First-principles data

## Mg2Si (space group Fm-3m), +3% biaxial strain in the (110) plane, other dimensions held
DFT (PBEsol) results
remark: doubtful: the gap is so narrow that the bands may be crossed or inverted
theoretical energy band gap: 0.02 eV
measured: unstrained Mg2Si (cubic, Fm-3m): band gap 0.77 eV

## Na2LaBiTe4 (space group No. 10)
DFT (r2SCAN) results
theoretical energy band gap: 1.60 eV

## HfTi2Mo (space group No. 71), at the lattice parameters of HfTi2Cr
DFT (PBEsol) results
theoretical energy band gap: 0.00 eV

## SrNi2Al (space group No. 166)
r²SCAN+rVV10 results
theoretical energy band gap: 0.00 eV

## GeSi7 (space group Cm)
hybrid DFT (HSE06) results
theoretical energy band gap: 1.10 eV

## AuCuAl2Se4 (space group No. 82), +3.38% [100]/[001] shear strain
r²SCAN0 results
theoretical energy band gap: 2.66 eV

## NbW3 (space group No. 131)
vdW-DF3-opt2 results
theoretical energy band gap: 0.00 eV

## ordered CuGaSe1.5S0.5 (space group No. 5)
hybrid DFT (HSE06) results
theoretical energy band gap: 1.55 eV
measured: CuGaSe1.5S0.5 (alloy, I-42d): optical gap 1.67 eV (absorption)

## Ga2PbBr6 (space group No. 146)
HSE06+D3 results
theoretical energy band gap: 3.43 eV

## ordered CuIn0.5Ga0.5S2 (space group No. 82), +1.5% [110] uniaxial strain, lateral dimensions fixed
DD-RSH-CAM results
theoretical energy band gap: 2.19 eV

## C2GeSi9 (space group P3m1)
hybrid DFT (HSE06) results
theoretical energy band gap: 0.00 eV

## ordered Zn0.4Cd0.6S0.2Se0.8 (space group No. 44)
DFT (r2SCAN) results
theoretical energy band gap: 1.35 eV

## carbon diselenide (space group No. 205)
DD-r²SCANH results
theoretical energy band gap: 4.87 eV

## Sc2GaN3 (space group No. 71), +2.4% (001) biaxial strain
hybrid DFT (HSE06) results
theoretical energy band gap: 1.99 eV

## ordered Cd0.2Zn0.8Te (space group No. 44)
hybrid DFT (HSE06) results
theoretical energy band gap: 2.03 eV

## TiNb5In2 (space group No. 139)
DFT (r2SCAN) results
theoretical energy band gap: 0.00 eV

## TlTeS (space group No. 1), +1.5% (001) biaxial strain
DD-r²SCANH results
theoretical energy band gap: 1.65 eV

## In4AlGaP4Sb2 (space group No. 1), at the lattice parameters of In4AlGaAs4Sb2
M06-SX results
theoretical energy band gap: 0.49 eV

## TaAuCuZn (space group No. 216), at the lattice parameters of HfAuCuZn
WC results
theoretical energy band gap: 0.00 eV

## ordered Cd0.5Zn0.5S0.5Se0.5 (space group No. 156)
SCAN0 results
theoretical energy band gap: 3.12 eV
measured: Cd0.5Zn0.5S0.5Se0.5 (wurtzite, P63mc): band gap 2.45 eV (film, 300 K, optical transmission)

## Ga2AlNP2 (space group Imm2), -3% biaxial strain in the (001) plane
DFT (PBEsol) results
remark: doubtful: the gap is so narrow that the bands may be crossed or inverted
theoretical energy band gap: 0.03 eV

## ordered Mg0.5Cd0.25Zn0.25Se (space group No. 8)
DFT (r2SCAN) results
theoretical energy band gap: 2.16 eV

## LaRu2SiAs (space group I4mm), -0.5% biaxial strain in the (001) plane
HISS results
theoretical energy band gap: 0.00 eV

## La2In2O2Se3S (space group No. 26)
hybrid DFT (HSE06) results
theoretical energy band gap: 1.84 eV